{"formula": "rock-salt YSe", "measured": "volume 23.76 Å³/atom (diffraction)", "xc": "r2SCAN", "average volume per atom [Å3/atom]": 23.9}
{"formula": "cubic Bi1 Te1", "sg": "Fm3̄m, #225", "case": "+0.75% equibiaxial strain in (001)", "measured": "unstrained Bi1 Te1 (Fm-3m): volume 33.85 Å³/atom (diffraction)", "xc": "WC", "average volume per atom [Å3/atom]": 33.1}
{"formula": "Li2HfF6", "sg": "P-31m", "case": "at 3 GPa", "measured": "Li2HfF6 (P-31m) at ambient pressure: volume 11.06 Å³/atom (293 K, diffraction)", "xc": "PET-OMAD-S (machine-learned potential)", "average volume per atom [Å3/atom]": 10.4}
{"formula": "ε-In₂S₃", "measured": "volume 21.83 Å³/atom (diffraction)", "xc": "PET-OMat-S (machine-learned potential)", "average volume per atom [Å3/atom]": 22.9}
{"formula": "ThCr2Si2-type BaPd₂As₂", "sg": "I4/mmm, #139", "case": "pressure: 4.5 GPa", "xc": "HSE12s", "average volume per atom [Å3/atom]": 19.9}
{"formula": "zinc-blende SiSn", "case": "-0.75% equibiaxial strain in (111)", "xc": "rMS-RPBEl", "average volume per atom [Å3/atom]": 27.3}
{"formula": "Au2GeSe3", "sg": "Cmc21", "case": "-1.5% biaxial strain in the (100) plane", "xc": "r2SCAN+D3(BJ)", "average volume per atom [Å3/atom]": 25.6}
{"formula": "beta-W", "measured": "volume 16.42 Å³/atom (diffraction)", "xc": "EAM (force field)", "average volume per atom [Å3/atom]": 15.2}
{"formula": "tetragonal Cr1 Ni4", "sg": "I4/m, #87", "xc": "MEAM (force field)", "average volume per atom [Å3/atom]": 11.1}
{"formula": "Au4AgSb", "sg": "C2/m", "xc": "r2SCAN", "average volume per atom [Å3/atom]": 18.9}
{"formula": "tetragonal Al2 Ru1", "sg": "I4/mmm, #139", "case": "uniaxial strain ∥ [110]: +1%", "xc": "r2SCAN", "average volume per atom [Å3/atom]": 13.8}
{"formula": "Ni4BSi", "sg": "P4/mmm", "xc": "PBEsol", "average volume per atom [Å3/atom]": 10.6}